DFT results

| compound | symmetry | case | functional | remark | result | measured |
|---|---|---|---|---|---|---|
| Al3P2As | Cm | - | MACE-MPA-0 (machine-learned potential) | - | Hill shear modulus 41.28 GPa; polycrystalline Young's modulus (Hill) 107.9 GPa; Poisson's ratio ν$_H$ in the Hill approximation 0.307; empirically estimated Vickers hardness 6.233 GPa; longitudinal acoustic velocity (polycrystalline average) 7.268 km/s; isotropic aggregate V$_S$ 3.836 km/s | - |
| MgCdZn$_2$Te$_4$ | Amm2 | - | MACE-MPA-0 (machine-learned potential) | - | Hill shear modulus 15.18 GPa; polycrystalline Young's modulus (Hill) 40.33 GPa; Poisson's ratio ν$_H$ in the Hill approximation 0.329; longitudinal acoustic velocity (polycrystalline average) 3.469 km/s; isotropic aggregate V$_S$ 1.753 km/s; elastic Debye temperature θ$_D$ 183.0 K | - |
| In$_4$AlPSb$_4$ | R3m | - | PET-OMat-S (machine-learned potential) | - | Hill shear modulus 20.60 GPa; polycrystalline Young's modulus (Hill) 53.07 GPa; single-crystal elastic constant C11 73.38 GPa; single-crystal elastic constant C12 28.50 GPa; single-crystal elastic constant C13 22.70 GPa; single-crystal elastic constant C33 81.49 GPa | - |
| Y3ScP4 | Pm-3m | - | DFT (PBEsol) | - | Hill shear modulus 63.03 GPa; polycrystalline Young's modulus (Hill) 154.4 GPa; highest Γ-point phonon frequency of the simulation cell 308.7 cm-1; ScP–YP mixing energy (Fm$\bar{3}$m endmembers as reference) 36.34 meV atom⁻¹; Poisson's ratio ν$_H$ in the Hill approximation 0.225; longitudinal acoustic velocity (polycrystalline average) 6.432 km/s | - |
| ScHfRuPt | F$\bar{4}$3m | - | MACE-MPA-0 (machine-learned potential) | - | Hill shear modulus 45.77 GPa; polycrystalline Young's modulus (Hill) 126.1 GPa; single-crystal elastic constant C11 210.3 GPa; single-crystal elastic constant C12 152.3 GPa; single-crystal elastic constant C44 62.16 GPa; Poisson's ratio ν$_H$ in the Hill approximation 0.378 | - |
| HfSeTe | F$\bar{4}$3m | - | DFT (r2SCAN) | - | Hill shear modulus 22.62 GPa; polycrystalline Young's modulus (Hill) 56.47 GPa; single-crystal elastic constant C11 61.18 GPa; single-crystal elastic constant C12 25.54 GPa; single-crystal elastic constant C44 26.52 GPa; Poisson's ratio ν$_H$ in the Hill approximation 0.248 | - |
| In$_2$GaAlSb$_4$ | Pm | - | DFT (PBEsol) | - | Hill shear modulus 23.58 GPa; polycrystalline Young's modulus (Hill) 60.54 GPa; Poisson's ratio ν$_H$ in the Hill approximation 0.283; empirically estimated Vickers hardness 3.561 GPa; longitudinal acoustic velocity (polycrystalline average) 3.828 km/s; isotropic aggregate V$_S$ 2.104 km/s | - |
| Ta3Nb2Zn | P4/mmm | - | SevenNet-l3i5 (machine-learned potential) | - | Hill shear modulus 26.65 GPa; polycrystalline Young's modulus (Hill) 76.12 GPa; single-crystal elastic constant C11 210.1 GPa; single-crystal elastic constant C12 163.8 GPa; single-crystal elastic constant C13 163.0 GPa; single-crystal elastic constant C33 193.4 GPa | - |
| HfNbN$_2$ | Pmm2 | - | PET-MAD-S 1.6 (machine-learned potential) | - | Hill shear modulus 195.3 GPa; polycrystalline Young's modulus (Hill) 469.6 GPa; Poisson's ratio ν$_H$ in the Hill approximation 0.202; longitudinal acoustic velocity (polycrystalline average) 6.904 km/s; isotropic aggregate V$_S$ 4.219 km/s; elastic Debye temperature θ$_D$ 617.6 K | - |
| ScTaB$_4$ | Immm | - | SevenNet-l3i5 (machine-learned potential) | - | Hill shear modulus 156.5 GPa; polycrystalline Young's modulus (Hill) 384.9 GPa; Poisson's ratio ν$_H$ in the Hill approximation 0.230; longitudinal acoustic velocity (polycrystalline average) 7.517 km/s; isotropic aggregate V$_S$ 4.452 km/s; elastic Debye temperature θ$_D$ 694.8 K | - |
| ZrAuCuAl | F$\bar{4}$3m | - | EAM (force field) | - | Hill shear modulus 11.90 GPa; polycrystalline Young's modulus (Hill) 34.41 GPa; single-crystal elastic constant C11 106.6 GPa; single-crystal elastic constant C12 105.6 GPa; single-crystal elastic constant C44 37.38 GPa; Poisson's ratio ν$_H$ in the Hill approximation 0.446 | - |
| alpha-Ga2O3 | R-3c | - | PET-OMAD-S (machine-learned potential) | - | Hill shear modulus 92.54 GPa; polycrystalline Young's modulus (Hill) 242.3 GPa; single-crystal elastic constant C11 373.5 GPa; single-crystal elastic constant C12 165.6 GPa; single-crystal elastic constant C13 127.8 GPa; single-crystal elastic constant C33 323.8 GPa | Ga2O3 (C2/m): shear modulus 79.9 GPa (single crystal, resonant ultrasound spectroscopy); Ga2O3 (R-3c): Young's modulus 283.4 GPa (film, (0001) face, nanoindentation) |
| BaSrBi2O2S3 | Cm | - | MACE-MPA-0 (machine-learned potential) | - | Hill shear modulus 16.90 GPa; polycrystalline Young's modulus (Hill) 43.01 GPa; Poisson's ratio ν$_H$ in the Hill approximation 0.272; longitudinal acoustic velocity (polycrystalline average) 3.064 km/s; isotropic aggregate V$_S$ 1.713 km/s; elastic Debye temperature θ$_D$ 194.9 K | - |
| Cd4HgSeTe4 | R3m | - | Stillinger-Weber (force field) | - | Hill shear modulus 20.21 GPa; polycrystalline Young's modulus (Hill) 52.67 GPa; single-crystal elastic constant C11 73.79 GPa; single-crystal elastic constant C12 31.21 GPa; single-crystal elastic constant C13 28.60 GPa; single-crystal elastic constant C33 76.83 GPa | - |
| Na$_2$Mg$_2$SbAs | P4mm | superlattice with a 1 + 1 repeat | hybrid DFT (HSE06) | - | Hill shear modulus 19.44 GPa; polycrystalline Young's modulus (Hill) 48.69 GPa; highest Γ-point phonon frequency of the simulation cell 299.5 cm-1; Poisson's ratio ν$_H$ in the Hill approximation 0.252; longitudinal acoustic velocity (polycrystalline average) 4.271 km/s; isotropic aggregate V$_S$ 2.459 km/s | - |
| Ti$_4$NbCo | P4/mmm | - | MACE-MPA-0 (machine-learned potential) | doubtful: it relaxed to a cell whose proportions differ from the given one's by over 8% | Hill shear modulus 21.11 GPa; polycrystalline Young's modulus (Hill) 60.36 GPa; single-crystal elastic constant C11 183.0 GPa; single-crystal elastic constant C12 123.5 GPa; single-crystal elastic constant C13 131.5 GPa; single-crystal elastic constant C33 158.4 GPa | - |